Simulation summary

Compound	Space group	Case	Theory	Result	experiment
P2Se5	P21/c	on the r2SCAN+rVV10 structure	evGW0	computed least direct gap 2.49 eV	-
tetragonal Zr$_2$Ag	I4/mmm	-	r2SCAN-L	volume 21 Å³ per atom	volume = 21.08 Å³/atom (diffraction)